Simulation summary

Calculations on MgLaPtGe2 (I-4m2) with r2SCAN yield a density of states within about 0.2 eV of the Fermi level of 0.255 states/eV per atom, a shear modulus (Hill average) of 57.16 GPa, a Young's modulus (Hill average) of 144.0 GPa, an elastic constant C11 of 168.0 GPa, an elastic constant C12 of 59.67 GPa and an elastic constant C13 of 68.30 GPa.

With LAK, we obtain for Sr2MgN6C6O6 (R-3) (remark: doubtful: it includes the strain energy of another functional's geometry) an energy of formation of -1.40 eV per atom.

Calculations on BaRu$_2$Sb$_2$ (I4/mmm, tetragonal) with PBEsol yield a density of states within about 0.2 eV of the Fermi level of 0.389 states/eV per atom, a Drude plasma energy (mean over directions) of 2.958 eV, a Drude plasma energy (in the basal plane) of 2.510 eV, a Drude plasma energy (along c) of 3.695 eV, a resistivity times mean free path, ρλ (mean over directions) of 29.79 10⁻¹⁶ Ω m² and a resistivity times mean free path, ρλ (in the basal plane) of 36.23 10⁻¹⁶ Ω m².

With r2SCAN, we obtain for ordered Hg$_{0.6}$Zn$_{0.4}$Te (I$\bar{4}$m2, tetragonal) (remark: doubtful: the gap is so narrow that the bands may be inverted) a hole mass (harmonic mean over directions) of 0.060 m_e.

Calculations on chalcopyrite-type ZnGeP$_2$ with AM05 yield a volume of 19.9 Å³ per atom. Experiment gives it a volume of 20.05 Å³/atom (diffraction).

With mBEEF, we obtain for BaPt$_2$Au$_4$ (I4/mmm, tetragonal) a volume of 19.2 Å³ per atom.

With PBEsol, we obtain for Nb$_2$VSi$_2$ (P4/mbm, tetragonal) a volume of 14.7 Å³ per atom.

With HSEsol, we obtain for Nb2RuN (P-6m2) a calculated band gap of 0.00 eV.

With PET-OMAD-S (machine-learned potential), we obtain for Tl2SBr2Cl4 (I4/mmm) (remark: doubtful: the cell and its end members may not have kept one structure) an energy of mixing from Tl2SCl6 and Tl2SBr6 in the Fm-3m structure of 2.109 meV/atom.

With GAM, we obtain for HfNbCN (R3m, rhombohedral) an energy of formation of -0.48 eV per atom.

With HSE12s, we obtain for HfZr2BC (C2/c) a density of states within about 0.4 eV of the Fermi level of 0.346 states/eV per atom and an energy of mixing from HfZr2C2 and HfZr2B2 in the Immm structure of -7.003 meV/atom.

Calculations on TiWCrC3 (P3m1) with SevenNet-l3i5 (machine-learned potential) yield a lowest optical phonon at the zone centre (negative if imaginary) of 31.44 cm⁻¹.

With r2SCAN, we obtain for Ga$_3$Al$_2$Bi$_3$Sb$_2$ (C2, monoclinic) (biaxially strained by +1.6% in the (001) plane) a calculated band gap of 0.00 eV.

Calculations on Be2TeS (P2/m) with rVV10 yield a volume of 19.8 Å³ per atom.

Calculations on La$_4$SiSeS$_2$ (P2/m, monoclinic) with PET-OMat-S (machine-learned potential) yield a lowest optical phonon at the zone centre (negative if imaginary) of 81.11 cm⁻¹.

Calculations on InAl$_3$As$_2$Sb$_2$ (R3m, rhombohedral) (biaxially strained by -1.5% in the (0001) plane) with r2SCAN yield a volume of 26.9 Å³ per atom.

Calculations on CsAlSe$_2$ (C2/c, monoclinic) with optB88-vdW (remark: doubtful: it includes the strain energy of another functional's geometry) yield an energy of formation of -1.28 eV per atom.

Calculations on Zr$_3$Zn (Pmmm, orthorhombic) with PET-OMat-S (machine-learned potential) (remark: without LO-TO splitting) yield a top optical phonon of 195 cm⁻¹.

Calculations on GaAl$_3$P$_3$N (Pmm2, orthorhombic) with PBEsol yield a mean electron mass of 0.19 electron masses.

With r2SCAN, we obtain for Heusler MnCo$_2$Ge (ε$_{biax}$ = -4.5% in the (001) plane, all other strains zero) a mean distance to the nearest neighbour of 2.388 Å, a shortest distance from Co to its first shell of neighbours of 2.388 Å and a longest distance from Co to its first shell of neighbours of 2.388 Å.

With PET-OMat-S (machine-learned potential), we obtain for Li3ScBi2 (P-3m1) a lowest optical phonon at the zone centre (negative if imaginary) of 64.28 cm⁻¹.

With BEEF-vdW, we obtain for GaAl$_3$P$_2$Sb$_2$ (Cm, monoclinic) a mean electron mass of 0.20 electron masses.

With AM05, we obtain for Co$_2$NiIn$_2$ (R3m, rhombohedral) (lattice fixed to that of Co$_2$NiAl$_2$) a calculated band gap of 0.00 eV.

With PBEsol, we obtain for EuSc2O4I (P4/mmm) (remark: without LO-TO splitting) a top optical phonon of 546 cm⁻¹.

Calculations on PtNi$_5$ (P$\bar{6}$m2, hexagonal) (biaxially strained by -1.5% in the (0001) plane) with LDA yield a density of states within about 0.2 eV of the Fermi level of 1.974 states/eV per atom, a spin polarisation near the Fermi level of -79.15 %, a largest spin moment on one atom of 0.623 μB, an energy relative to the unstrained cell of 6.993 meV/atom and a mean in-plane stress, positive in tension of -6.810 GPa.

Calculations on TaNb$_2$Cr$_2$Mo (Cmmm, orthorhombic) (biaxially strained by -1.2% in the (010) plane) with CHGNet 0.3.0 (machine-learned potential) yield a lowest optical phonon at the zone centre (negative if imaginary) of 29.55 cm⁻¹.

Calculations on ZrTiCo2Cu2In2 (P-4m2) with PBEsol yield a lowest optical phonon at the zone centre (negative if imaginary) of 62.93 cm⁻¹.

Calculations on NbRu (Cmmm, orthorhombic) with LDA yield a volume of 15.1 Å³ per atom. Experimentally, NbRu (P4/mmm) has a volume of 15.21 Å³/atom (diffraction).

With PET-MAD-S 1.6 (machine-learned potential), we obtain for CdZn3STe3 (R3m) an elastic constant C44 of 19.33 GPa, a Poisson's ratio (Hill average) of 0.303, a longitudinal speed of sound in a polycrystal of 3.795 km/s, a transverse speed of sound in a polycrystal of 2.016 km/s and an elastic Debye temperature of 221.9 K.

With r2SCAN, we obtain for RbCdP (P4/nmm, tetragonal) a density of 4.573 g/cm³, a mean distance to the nearest neighbour of 2.980 Å, a lattice constant a of 4.531 Å, a lattice constant c of 8.096 Å and a mean distance from the Rb site to its 13 nearest neighbours of 3.701 Å.

Calculations on MnCo$_2$Al$_3$ (P4/mmm, tetragonal) with LDA yield a density of states within about 0.2 eV of the Fermi level of 0.534 states/eV per atom, a spin polarisation near the Fermi level of -26.96 % and a largest spin moment on one atom of 1.805 μB.

Calculations on Tl$_2$AgBiCl$_6$ (Fm$\bar{3}$m, cubic) with PET-OMAD-S (machine-learned potential) (remark: without LO-TO splitting) yield a top optical phonon of 292 cm⁻¹.